{"formula": "Ge3C", "sg": "R3m, no. 160", "case": "-1.5% strain applied along the [11-20] axis", "xc": "GFN1-xTB (tight binding)", "mean atomic volume [Å³/atom]": 18.6}
{"formula": "Ta3Cu2", "sg": "I4/mmm, no. 139", "xc": "EAM (force field)", "elastic stiffness coefficient c44 [GPa]": 66.96, "Poisson's ratio νH in the Hill approximation": 0.349, "longitudinal wave velocity of the polycrystalline aggregate [km s⁻¹]": 3.607, "polycrystalline transverse sound velocity [km s⁻¹]": 1.739, "Debye temperature from elastic constants [K]": 232.0}
{"formula": "orthorhombic silicon(IV) sulfide", "sg": "Ibam, no. 72", "case": "-2.25% axial strain along [010] at fixed cross-section", "xc": "r²SCAN+D3(BJ)", "mean NN distance [Å]": 2.128, "shortest S–X distance (X in the first shell) [Å]": 2.128, "maximum first-shell bond length around sulfur [Å]": 2.128}
{"formula": "Cu2ZnPbS2Se2", "sg": "Fmm2, no. 42", "case": "same cell size and shape as Cu2ZnGeS2Se2", "xc": "r2SCAN", "N(E) within ~0.2 eV of EF [states/eV per atom]": 0.179}
{"formula": "SnGe", "sg": "P63mc", "xc": "r2SCAN", "mean atomic volume [Å³/atom]": 28.7}
{"formula": "AuZn2AlTe4", "sg": "I-42m", "xc": "mBJ", "theoretical minimum direct band gap [eV]": 1.679}
{"formula": "CsNaCaH4", "sg": "I4mm, no. 107", "xc": "PBEsol+D3(BJ)", "formation energy [eV atom⁻¹]": -0.32}
{"formula": "scandium monotelluride", "sg": "P6_3/mmc, no. 194", "xc": "HLE17", "N(E) within ~0.2 eV of EF [states/eV per atom]": 0.801}
{"formula": "ZrW2SSe5", "sg": "Cm", "xc": "GFN1-xTB (tight binding)", "minimum optical phonon frequency ω_min at the Γ point (imaginary modes negative) [1/cm]": 73.64}
{"formula": "Ga5As4P", "sg": "Imm2", "xc": "HSEsol", "mean atomic volume [Å³/atom]": 21.8}
{"formula": "beryllium selenide", "sg": "P4_2/mnm, no. 136", "xc": "r2SCAN", "remark": "without LO-TO splitting", "top zone-centre optical mode [1/cm]": 566, "experimental value": "BeSe (F-43m): highest zone-centre phonon = 501 cm⁻¹ (film, Raman scattering)"}
{"formula": "Sn3Pt2S8Se2", "sg": "P3m1", "case": "-0.5% uniaxial strain along [11-20]", "xc": "optPBE-vdW", "theoretical Eg [eV]": 0.33}
{"formula": "CdPbF6", "sg": "R-3", "xc": "HSE06", "remark": "doubtful: it includes the strain energy of another functional's geometry", "formation energy [eV atom⁻¹]": -2.11}
{"formula": "Ta3Ir4Cu", "sg": "Pmmm", "xc": "SG4", "theoretical Eg [eV]": 0.00}
{"formula": "RbAlPH", "sg": "P6_3mc, no. 186", "case": "biaxially strained by -3% in the (0001) plane", "xc": "HSE06", "lattice parameter along the a axis [Å]": 3.850, "cell parameter along the c axis [Å]": 13.03, "crystallographic density Dx [g/cc]": 2.867, "mean NN distance [Å]": 2.092, "shortest Al–X distance (X in the first shell) [Å]": 1.664, "maximum first-shell bond length around aluminum [Å]": 1.664}
{"formula": "YGa6AlN8", "sg": "P-42m, no. 111", "xc": "GFN1-xTB (tight binding)", "compression modulus [GPa]": 101}